formula; space group; system; theory; remark; result; measured
Cu2SiTe3; Pnma; (010) slab; r2SCAN; -; ionization energy 4.68 eV; -
Ag2CdGeTe4; I-4; temperature: 300, bands: hse06, carriers: electrons, doping: 19; perturbation theory (r²SCAN); -; optical dielectric constant (AMSET input) 11.7; -
Ca2OCl2; P21/c; -; G0W0@r²SCAN; -; "minimum vertical band gap from one-shot GW with spin-orbit coupling 6.81 eV; calculated difference between the direct and fundamental band gaps (G0W0+SOC) 0.06 eV"; -
In4Se3; Pnnm; temperature: 300; r²SCAN+rVV10; -; κph ∥ c (300 K, BTE, r2SCAN) 1.23 W/m-K; thermal conductivity = 1 W/(m K) (polycrystal, 298 K, spark plasma sintered, micron-sized grains)
NiZr(BO3)2; R-3; -; r²SCAN, at 300 K with vibrations; -; phonon-corrected volume V at room temperature from the r2SCAN meta-GGA 9.81 Å³/atom; -
BAsO3; R3; -; the Bethe-Salpeter equation (on r²SCAN's bands); -; "BSE-calculated electron–hole binding energy of the lowest-lying spin-singlet exciton 1.458 eV; energy of the first bright exciton relative to the lowest singlet exciton 0.000 meV; splitting between the lowest singlet and the first non-dark singlet 0.000 meV; total oscillator strength f_tot of the first bright exciton 9.68 per nm³; oscillator strength of the first bright exciton along its strongest polarization direction 14.5 per nm³; singlet–triplet energy gap ΔEST 1148.8 meV"; -
Bi3Ni2TaO9; P3c1; temperature: 300; Boltzmann equation in r²SCAN+U; -; "mean relative phonon linewidth at room temperature (r2SCAN+U) 7.4 %; relative coherence contribution to the lattice thermal conductivity at room temperature (r2SCAN+U) 49 %"; -
K4Ni3F10; I4/mmm; (001) slab; r²SCAN+U; -; γ_surf 0.22 J/m2; -
TlBa3Cu8Te2Se6; P4/mmm; (001) slab; r2SCAN; -; γ_surf 0.40 J/m2; -
Lu2PtC; Cmcm; -; r²SCAN+rVV10; -; V/N 17.4 Å³/atom; -
Rb2Na2Sn2Sb2BrCl; R3m; (10-17) slab; r2SCAN; may be polar; γ_surf 0.35 J/m2; -
Be4WO7; F-43m; temperature: 300, mass of: W, mass: 127.6; Boltzmann equation in the hybrid HSE06, with W's mass set to 127.6; -; "proportion of lattice thermal conductivity due to interband phonon tunnelling at room temperature (Boltzmann transport, HSE06, modified mass for one element) 1.00 %; 4ph share of the total scattering rate of heat-carrying phonons at room temperature (HSE06 phonon BTE, mass substitution on one element) 3.0 %; median mean free path for heat conduction at room temperature from the phonon Boltzmann equation with HSE06 and a modified mass for one element 156.2 nm; a-axis lattice thermal conductivity at room temperature (BTE, HSE06, atomic mass of one element modified) 44.78 W/m-K; HSE06 phonon thermal conductivity in the b direction at room temperature from Boltzmann transport theory with one element's mass artificially altered 44.78 W/m-K; c-axis lattice thermal conductivity κl at room temperature from Boltzmann transport with the HSE06 hybrid functional and a modified mass for one element 44.78 W/m-K"; -
C14 Laves phase ZrRu2; -; (10-12) slab; r2SCAN; -; workfunction 3.98 eV; -
Ge5Te6; Cc; temperature: 300; Boltzmann equation in PET-MAD, on a structure that the potential relaxed and DFT didn't; -; "MLIP-BTE fraction of phonon thermal conductivity arising from intermode tunneling at room temperature 48.94 %; 4-phonon scattering normalised by total scattering for heat-transporting modes at room temperature (phonon Boltzmann equation, MLFF) 12.9 %; Λ at κ_cum/κL = 0.5 (MLP-based phonon BTE, 300 K) 4.7 nm; lattice thermal conductivity κa at room temperature (Boltzmann transport, ML potential) 0.25 W/m-K; bb component of the lattice thermal conductivity tensor at room temperature (BTE with MLIP force constants) 0.20 W/m-K; κL along c at room temperature (MLIP-BTE) 0.25 W/m-K"; -
LiSc3O; Pm-3m; -; r2SCAN; -; "shear modulus 33 GPa; E-modulus 87 GPa"; -
güggenite (Cu2MgO3); -; -; r²SCAN+U+rVV10; -; V/N 9.8 Å³/atom; volume = 9.94 Å³/atom (diffraction)